{"formula": "orthorhombic ZrCoSi", "sg": "No. 62", "case": "-3% biaxial strain in the (100) plane", "xc": "PBEsol+DMFT", "calculated Eg [eV]": 0.00}
{"formula": "Zr3Ni4Ge4", "sg": "Immm", "xc": "SCAN+rVV10", "calculated Eg [eV]": 0.00}
{"formula": "Ge3In2Te6", "sg": "R-3m", "case": "on the lattice of Ge3Bi2Te6", "xc": "optB88-vdW", "calculated Eg [eV]": 0.00}
{"formula": "tetragonal Ni3Bi", "sg": "No. 139", "xc": "DFT-PBEsol", "calculated Eg [eV]": 0.00}
{"formula": "trigonal ScHfTaO6", "sg": "No. 163", "xc": "DFT (LDA)", "calculated Eg [eV]": 3.38}
{"formula": "monoclinic AgAuSrO2", "sg": "No. 15", "xc": "DFT-HSE06", "calculated Eg [eV]": 2.74}
{"formula": "MoP2", "sg": "C2/m", "case": "+2.4% uniaxial strain along [001]", "xc": "DFT-HSE06", "calculated Eg [eV]": 0.00, "expt.": "unstrained MoP2 (orthorhombic Cmc21): band gap = 0 eV (metallic, no gap)"}
{"formula": "monoclinic Rb2LaBiS4", "sg": "No. 10", "xc": "optB86b-vdW", "calculated Eg [eV]": 1.98}